formula	symmetry	case	lab value	method	remark	result
GeO6SiSn	P1	-	-	PBE	-	volume per atom 15 Å^3/atom
ordered Na0.5Li0.5Cl	P4/mmm	-	-	rev-vdW-DF2	doubtful: the cell and its end members may not have kept one structure	mixing enthalpy with respect to Fm-3m NaCl and Fm-3m LiCl 37.92 meV atom⁻¹
Ni	-	-	volume = 10.94 Å³/atom (293 K, diffraction)	RPBE	-	volume per atom 11 Å^3/atom
CoRh	R-3m	(11-20) facet, thickness t = 7.8 Å	-	PBE	-	calculated VBM–CBM gap 0.0 eV
alpha-cristobalite SiO2	P41212	-	volume = 14.27 Å³/atom (296 K, diffraction)	BKS (force field)	-	volume per atom 13 Å^3/atom
GeSb2Se4	R3m	-	-	rev-vdW-DF2	-	calculated VBM–CBM gap 0.2 eV
AlBNP	P3m1	(11-20) facet, thickness t = 7.9 Å	-	PBEsol	-	E_vac − E_CBM 3.5 eV
AsGePZn	I2_12_12_1	-	-	PBE	-	E_form -0.2 eV/atom
SiTa	Fm-3m	-	-	r2SCAN	-	density of states within about 0.4 eV of the Fermi energy 0.542 states/eV per atom
PbS2Sn	Amm2	-	-	rVV10	-	volume per atom 26 Å^3/atom
Al4GeO8	C2/m	(001) facet, thickness t = 7.6 Å	-	r2SCAN	-	E_vac − E_CBM 4.7 eV
Cl7K3Mn2	I4/mmm	neutral vacancy on the Cl sublattice (site 3 of 3), calculated in a cell of 24 atoms	-	PBE	-	average nearest-neighbor outward relaxation at the defect site 0.287 Å; displacement d_max of the most displaced host atom 0.287 Å
CdI2-type Se2Sn	-	free-standing 2D crystal, 2 ML	-	PBE+D3(BJ)	-	ionization potential (IP) 5.9 eV
ordered Hf0.5Zr0.5	P-6m2	-	-	r2SCAN+rVV10	-	density of states within about 0.2 eV of the Fermi energy 0.761 states/eV per atom; average v_F 3.681 10⁵ m/s
AlCuMn2	Pmmm	-	-	PBEsol	-	volume per atom 12 Å^3/atom
GaNbO4	C2/m	(001) facet, thickness t = 18.9 Å	-	optB88-vdW	-	ionization potential (IP) 7.3 eV
ordered BiSbSe0.5Te2.5	Cm	neutral vacancy on the Bi sublattice (site 1 of 2), calculated in a cell of 30 atoms	-	LDA	-	calculated maximum bandgap in the neighbourhood of the Fermi energy 0.355 eV; calculated HOMO-LUMO gap 0.000 eV
ordered Ga0.25In0.75Sb0.125As0.875	Amm2	-	-	PBEsol	-	volume per atom 28 Å^3/atom
Al2MgS4	R-3m	-	Al2MgS4 (Pnma): volume = 19.10 Å³/atom (diffraction)	SevenNet-0+D3(BJ) (machine-learned potential)	-	volume per atom 20 Å^3/atom
MoTe2	-	Sb substitutional on Te in a sheet, on 1 of 24 sublattice sites	-	PBE	doubtful	E_vac − E_F 4.8 eV
CHfMo	P3m1	-	-	PBE	-	lowest optical phonon frequency at Γ (imaginary shown as negative) 123.7 1/cm
CuBiO3	R-3c	-	-	WC	-	density of states within about 0.4 eV of the Fermi energy 0.599 states/eV per atom
ordered Ba0.5Sr0.5Cu2O2	I-4m2	-	-	PBEsol	-	electron band mass 0.36 m₀
LuBa2Cu3O6	P4/mmm	neutral Lu interstitial, 48-atom cell	-	r2SCAN+rVV10	-	density of states within about 0.4 eV of the Fermi energy 0.175 states/eV per atom